{"formula": "orthorhombic ordered Sb2Te1.5S1.5", "sg": "Pmc21", "xc": "HSE06 hybrid DFT", "calculated direct band gap [eV]": 0.76}
{"formula": "PtSnSe", "sg": "P213", "xc": "r2SCAN meta-GGA", "ΔE_f [eV atom⁻¹]": -0.63}
{"formula": "monoclinic AlAsSe3", "sg": "P21", "xc": "r2SCAN+rVV10", "ΔE_f [eV atom⁻¹]": -0.52}
{"formula": "orthorhombic NbLa3O7(101) surface", "sg": "Cmcm", "xc": "r2SCAN meta-GGA", "remark": "may be polar", "surface energy [J/m^2]": 1.07}
{"formula": "Ba8ZrTi7O24", "sg": "I4mm", "xc": "r2SCAN+rVV10", "net magnetic moment μ [μB per atom]": 0.00}
{"formula": "hexagonal Pb3Lu5(11-22) surface", "sg": "P63/mcm", "xc": "r2SCAN meta-GGA", "E_vac − E_F [eV]": 3.60}
{"formula": "cubic Ca3SbBr3(210) surface", "sg": "Pm-3m", "xc": "r2SCAN+rVV10", "surface energy [J/m^2]": 0.59}
{"formula": "rhombohedral Ga4CdAs4S", "sg": "R3m", "xc": "HSE06 hybrid DFT", "HSE06 hole complexity factor": 1.5, "smallest principal hole effective mass (HSE06) [m₀]": 0.22, "largest principal hole effective mass (HSE06) [m₀]": 10.77, "minimum vertical separation between the two highest valence bands near the VBM (HSE06) [eV]": 0.16, "assured hole Fermi surface complexity factor (HSE06)": 1.5, "assured HSE06 hole DOS effective mass [m₀]": 0.43}
{"formula": "Ag8Hg3MnGe4O16", "sg": "Imm2", "xc": "HSEsol", "crystal density [g/cc]": 7.37, "energy relative to competing phases [meV per atom]": 91}
{"formula": "LiSr3Pd", "sg": "P-1", "xc": "r2SCAN meta-GGA", "bulk modulus [GPa]": 18}
{"formula": "monoclinic NbSc7Au8S16", "sg": "C2/m", "xc": "r2SCANh", "maximum local magnetic moment [μ_B]": 1.12, "volume magnetization μ_0M [T]": 0.00}
{"formula": "Heusler InPd2Lu(110) surface", "sg": "Fm-3m", "xc": "r2SCAN meta-GGA", "E_vac − E_F [eV]": 3.91}
{"formula": "cubic ordered Hg0.75Cd0.25Te", "sg": "P-43m", "xc": "r2SCAN+rVV10", "crystal density [g/cc]": 7.32, "energy relative to competing phases [meV per atom]": 4, "cohesive energy per atom [eV atom⁻¹]": 1.94}
{"formula": "monoclinic MoZnSr2O6", "sg": "P21/c", "xc": "HSE06 hybrid DFT", "calculated direct band gap [eV]": 3.84, "calculated SOC-corrected band gap [eV]": 3.61, "experiment": "MoZnSr2O6 (I4/m): band gap 2.7 eV (powder, diffuse reflectance)"}
{"formula": "chalcopyrite CuBSe2", "xc": "r2SCAN meta-GGA", "ion-clamped dielectric constant (r²SCAN)": 8.74}
{"formula": "W7Mo24Zn", "sg": "Fm-3m", "xc": "r2SCAN meta-GGA", "V/N [Å³ per atom]": 15.7}